DFT results

DFT-r2SCAN predicts that GeBi2S2Te2 (Pmm2, #25) (at 1 GPa) (remark: doubtful: the gap is so narrow that the bands may be crossed or inverted) has a computed smallest direct gap of 0.092 eV.

PBEsol+D3(BJ) gives lithium gallium nitride (Ia-3, #206) (-3% isotropic strain within the (110) plane) a computed smallest direct gap of 2.474 eV. In experiments on unstrained Li3GaN2 (Ia-3), the optical gap is 4.15 eV (optical absorbance).

SCAN predicts that selenium dioxide (P212121, #19) (+2.4% [100]/[001] shear strain) has a computed smallest direct gap of 3.794 eV.

optB86b-vdW predicts that C3H6CrN2O6 (P21/m) has a computed smallest direct gap of 1.369 eV.

CAM-B3LYP predicts that Al2Ga2P3As (P3m1, #156) has a computed smallest direct gap of 4.954 eV and a median energy of the optical transitions of 8.238 eV.

DFT-HSE06 predicts that In4SnSe8 (R3m, #160) has a computed smallest direct gap of 0.519 eV.

DD-PBE0 predicts that C3H7AsO2 (P-1, #2) has a computed smallest direct gap of 7.500 eV.

DD-r²SCANH gives carbon dioxide-III (Cmce, #64) (-2.4% strain applied along the [100] axis) a computed smallest direct gap of 12.37 eV.

DFT-PBEsol gives lanthanum scandate (R-3c, #167) a computed smallest direct gap of 4.024 eV. As measured, LaScO3 (Pnma) has a band gap of 6.0 eV (onset of optical conductivity).

DFT-HSE06 gives KGeP (R3m, #160) a computed smallest direct gap of 1.745 eV and a hole mass (harmonic mean over directions) of 0.394 m_e.

DFT-HSE06 predicts that SnPt2SeS2 (C2/m, #12) (remark: doubtful) has a computed smallest direct gap of 0.761 eV.

WC predicts that tetragonal zirconia (+0.75% [001]/[110] shear strain) has a computed smallest direct gap of 4.004 eV. In the lab, ZrO2 (tetragonal, P42/nmc) shows a smallest direct gap of 5.87 eV (film, nanostructure, 5 nm layers in Al2O3 nanolaminate, Al2O3 absorption subtracted, optical transmission and reflection).

HSE06+D3(BJ) gives sulfur trioxide (P21/c, #14) (+6.75% [001]/[010] shear strain) a computed smallest direct gap of 7.586 eV and a median energy of the optical transitions of 13.16 eV.

vdW-DF-cx gives Ca3GeO (Imma, #74) (-1% strain applied along the [100] axis) (remark: doubtful: the gap is so narrow that the bands may be crossed or inverted) a computed smallest direct gap of 0.081 eV. Experimentally, Ca3GeO (Imma) has an optical gap of 0.8 eV (from a Tauc plot for a direct gap, at room temperature, by diffuse reflectance, on a pressed powder).

DFT-HSE06 predicts that Cd3HgS2Te2 (Pmm2) has a computed smallest direct gap of 1.062 eV.

LC-ωPBE gives CsLiHgTe2 (I-4m2, #119) a computed smallest direct gap of 5.956 eV.

M06-SX gives cadmium germanium phosphide chalcopyrite (+1.5% isotropic strain within the (001) plane) a computed smallest direct gap of 1.691 eV. Experiment gives unstrained CdGeP2 (I-42d) a band gap of 1.8 eV.

DFT-HSE06 gives AuTePSe (R3m, #160) a computed smallest direct gap of 0.293 eV.

DFT-HSE06 gives wurtzite-stannite Ag2HgSnSe4 (+1% strain applied along the [001] axis) a computed smallest direct gap of 0.457 eV.

MS0 gives NiAs-type barium oxide a computed smallest direct gap of 3.006 eV. As measured, BaO (NaCl type, Fm-3m) has a smallest direct gap of 3.98 eV (single crystal, 2 K, direct gap at X point).

DFT-r2SCAN gives Zn3SeTe2 (Cc, #9) a computed smallest direct gap of 1.696 eV.

DFT-HSE06 gives BeZn4S3Se2 (R3m, #160) a computed smallest direct gap of 2.737 eV and a hole mass (harmonic mean over directions) of 0.413 m_e.

BLYP predicts that Rb2CuAgHfTe4 (C222, #21) (at 4 GPa) has a computed smallest direct gap of 1.549 eV.

HSE03 predicts that hafnium triselenide (Cmcm, #63) (+0.5% isotropic strain within the (010) plane) has a computed smallest direct gap of 1.062 eV.

DFT-HSE06 predicts that chalcopyrite ZnSiAs2 (I-42d) (+3.6% uniaxial strain along [001]) has a computed smallest direct gap of 1.933 eV, a hole mass (harmonic mean over directions) of 0.207 m_e, an energy relative to the unstrained cell of 7.231 meV/atom and a uniaxial stress, positive in tension of 3.160 GPa. In the lab, unstrained ZnSiAs2 (chalcopyrite, I-42d) shows a smallest direct gap of 2.13 eV (300 K, A transition, pseudodirect material).

DFT-PBEsol predicts that BaGa2B2O7 (Cmcm, #63) has a computed smallest direct gap of 4.135 eV.

DD-RSH-CAM gives C3H12TlN (R3m, #160) (at 3 GPa) a computed smallest direct gap of 7.577 eV.

DFT-HSE06 predicts that potassium tantalate (Pm-3m, #221) has a computed smallest direct gap of 4.236 eV, a shear modulus (Hill average) of 136.9 GPa, a Young's modulus (Hill average) of 338.1 GPa, an elastic constant C11 of 466.2 GPa, an elastic constant C12 of 85.14 GPa and an elastic constant C44 of 109.5 GPa. Experiment gives it a smallest direct gap of 4.15 eV (295 K, spectroscopic ellipsometry), a shear modulus of 124 GPa, a Young's modulus of 316 GPa, a C11 of 431 GPa (cubic, single crystal, 298 K), a C12 of 103 GPa (cubic, single crystal, 298 K) and a C44 of 109 GPa (at room temperature).

DFT-PBEsol gives In2AlGaSe6 (P1) (+2.25% uniaxial strain along [001]) a computed smallest direct gap of 0.914 eV.

r²SCAN+D4 predicts that In4Te2SeS (R3m, #160) (+2.25% isotropic strain within the (0001) plane) has a computed smallest direct gap of 0.315 eV.

DFT-r2SCAN predicts that pyrochlore indium germanate has a computed smallest direct gap of 2.086 eV. Measurements on In2Ge2O7 (C2/m) find a band gap of 4.43 eV.

DFT (LDA) gives CsRb2ReO4 (I-42m, #121) a computed smallest direct gap of 1.772 eV.